First-principles data

* CdZnO₂ (space group P3m1): r2SCAN volume 13.9 Å³/atom
* SrGe₅Te₆ (space group C2/m): r2SCAN+rVV10+SOC volume 28.4 Å³/atom
* BaEu₄Y (space group P4/mmm): PET-OMat-S (machine-learned potential) volume 43.6 Å³/atom
* LaYO₂H₂ (space group P-4m2), 1 + 1 superlattice: LDA volume 13.0 Å³/atom
* TiCrSi₄C₆ (space group Pmm2): MACE-MPA-0 (machine-learned potential) volume 11.0 Å³/atom
* YPdZnGe₂ (space group I-4m2): r2SCAN volume 18.0 Å³/atom
* InAl₃AsP₃ (space group Amm2): rev-vdW-DF2 volume 22.7 Å³/atom
* Sr2La2O2S3 (space group C2/m): PBEsol volume 24.5 Å³/atom
* SrPt2 (space group Fd-3m): PBEsol volume 19.4 Å³/atom
* Mo₃Ru (space group P2/m): PET-OMat-S (machine-learned potential) volume 15.3 Å³/atom
* RhNi₂Al₃ (space group P-3m1): PBEsol volume 12.3 Å³/atom
* Ca₂Rh (space group Fm-3m): PBEsol volume 26.4 Å³/atom
* AlCuN (space group P4/nmm), at 12 GPa: r2SCAN volume 9.4 Å³/atom
* InC3O6H3 (space group R3m): PBEsol volume 8.9 Å³/atom
* Cs2KMoF6 (space group Fm-3m): HSE06 volume 20.0 Å³/atom
* cubic perovskite BaMoO3 (space group Pm-3m): r2SCAN volume 13.2 Å³/atom
* VFeO3 (space group R3): r2SCAN (remark: doubtful) volume 10.0 Å³/atom
* CsHS (space group R3m): r2SCAN volume 31.1 Å³/atom
* MnFeInGa (space group Pmmm), -2% biaxial strain in the (010) plane: SevenNet-l3i5 (machine-learned potential) (remark: doubtful: it relaxed to a cell whose proportions differ from the given one's by over 8%) volume 14.9 Å³/atom
* TaVSe₅ (space group P-1): PBEsol volume 21.1 Å³/atom
* LaRh2B2O (space group I4/mmm): r2SCAN-L volume 12.8 Å³/atom
* Ta₂Se (space group P4/nmm): r2SCAN+rVV10 volume 18.9 Å³/atom [experiment: volume = 18.67 Å³/atom (diffraction)]
* Hf₃W₂ (space group R-3m): r2SCAN volume 19.4 Å³/atom
* MgHfRuCu (space group F-43m): PET-MAD-S 1.6 (machine-learned potential) volume 15.6 Å³/atom